* PbSeO3 in P21/m: rVV10 lattice parameter a 4.535 Å, b 5.611 Å, unit-cell parameter c 6.697 Å, mass per unit volume 6.800 g/cc, average nearest-neighbour interatomic distance 1.905 Å, lattice parameter β (conventional cell) 106.7 °; vs experiment: a = 4.544, b = 5.514, c = 6.634 Å (single crystal, single-crystal X-ray diffraction, on the paper's own axes), density = 7.12 g/cm³ (molybdomenite, monoclinic, X-ray density)
* orthorhombic PtSi: PBEsol lattice parameter a 5.585 Å, b 3.608 Å, unit-cell parameter c 5.913 Å, mass per unit volume 12.44 g/cc, average nearest-neighbour interatomic distance 2.422 Å, shortest interatomic distance 2.422 Å; vs experiment: a = 5.595, b = 3.603, c = 5.932 Å (diffraction, on the paper's own axes), density = 12.4 g/cm³ (MnP type)